AM05 gives BaCuSF (space group P4/nmm) a calculated band gap of 1.5 eV. Experimentally, it has a band gap of 3.2 eV (optical measurement).
DD-r2SCANH with spin-orbit coupling predicts that sulvanite Cu3NbSe4 (space group P-43m) (on the r2SCAN structure) has a calculated band gap of 2.4 eV. Experiment gives it a band gap of 2.14 eV (powder, optical absorption).
HSE06 gives NiCr<sub>2</sub>O<sub>4</sub> (space group Fd-3m) a calculated band gap of 3.6 eV. Experiment gives NiCr2O4 (Fd-3m) an optical gap of 1.8 eV (spinel, ceramic, 298 K, direct-transition plot, UV-Vis absorption).
HSEsol gives orthorhombic SmAlO<sub>3</sub> (remark: 4f levels left out) a calculated band gap of 6.3 eV.
r2SCANh gives hexagonal P4O10 (space group R3c) a calculated band gap of 7.7 eV. Experimentally, P4O10 (amorphous) has an optical gap of 8.6 eV (UV absorption edge).
HSE06 predicts that bowieite (Rh<sub>2</sub>S<sub>3</sub>) (on the r2SCAN structure) has a calculated band gap of 1.1 eV. As measured, it has a band gap of 0.8 eV (300 K, thermal activation).
HSE06+D3 gives Li<sub>2</sub>SiO<sub>3</sub> (space group Cmc2<sub>1</sub>) a calculated band gap of 7.4 eV.
G0W0@HSE06 predicts that pyrite-type NiS<sub>2</sub> (space group Pa-3) (on the r2SCAN structure) has a calculated band gap of 2.3 eV. In the lab, it shows a band gap of 0.5 eV (cubic pyrite, optical spectroscopy).
optB88-vdW gives Ag2PdO2 (space group Immm) a calculated band gap of 0.0 eV.
B3LYP gives VMoO<sub>5</sub> (space group P4/n) a calculated band gap of 3.5 eV. When it is measured, the optical gap is 0.9 eV (direct allowed plot, lower of two edges, photoacoustic spectroscopy).
optB86b-vdW predicts that cotunnite-type CaH2 (space group Pnma) has a calculated band gap of 3.1 eV.
HSE06 gives Ag7PbP3S12 (space group P21/c) (remark: it relaxed far from the starting structure) a calculated band gap of 2.8 eV. Measurements on Ag7PbP3S12 (monoclinic) find a band gap of 2.09 eV.
r2SCANh gives alpha-TeO2 (space group P41212) (on the r2SCAN structure) a calculated band gap of 4.1 eV. In experiments on it, the band gap is 3.58 eV (powder, 295 K, diffuse reflectance).
BLYP gives stannite Cu<sub>2</sub>CdSnSe<sub>4</sub> (space group I-42m) a calculated band gap of 0.0 eV. In the lab, it shows a band gap of 0.96 eV.
r2SCAN0 predicts that K<sub>2</sub>AgIn<sub>3</sub>Se<sub>6</sub> (space group C2/c) has a calculated band gap of 3.0 eV.
HSE06 predicts that pyrite-type OsTe<sub>2</sub> has a calculated band gap of 0.6 eV.
HSE06 predicts that yellow-phase CsPbI<sub>3</sub> (on the r2SCAN+rVV10 structure) has a calculated band gap of 3.2 eV.
r2SCAN0 gives marcasite-type RuAs<sub>2</sub> a calculated band gap of 1.7 eV. Experiment gives it an optical gap of 0.8 eV (powder, 295 K, approximate, diffuse reflectance).
HSE06+D3 gives danburite (CaSi<sub>2</sub>B<sub>2</sub>O<sub>8</sub>) a calculated band gap of 7.8 eV.
revTPSS predicts that Ba<sub>3</sub>ThSe<sub>7</sub> (space group Imm2) has a calculated band gap of 1.1 eV.
HSE06 predicts that NaGe<sub>3</sub>P<sub>3</sub> (space group Pmc2<sub>1</sub>) has a calculated band gap of 1.9 eV. In the lab, NaGe3P3 (Pmc21) shows a band gap of 2.06 eV (powder, diffuse reflectance).
HSEsol gives BaNd<sub>2</sub>Ti<sub>3</sub>O<sub>10</sub> (space group P2<sub>1</sub>/m) (remark: it relaxed far from the starting structure; 4f levels left out) a calculated band gap of 4.0 eV.
r2SCAN+D3 gives Ag<sub>2</sub>WO<sub>4</sub> (space group Pnn2) a calculated band gap of 1.7 eV. Experiment gives Ag2WO4 (Pnn2) an optical gap of 3.22 eV (at an unstated temperature, on a commercial sample).
B3LYP gives Pb7O4(BO3)Br3 (space group C2/c) (remark: it relaxed far from the starting structure) a calculated band gap of 3.6 eV.